DFT results

RuB2-type OsB2 by PET-OMat-S (machine-learned potential) → volume 9.3 A^3/atom [lab value: volume = 9.14 Å³/atom (diffraction)]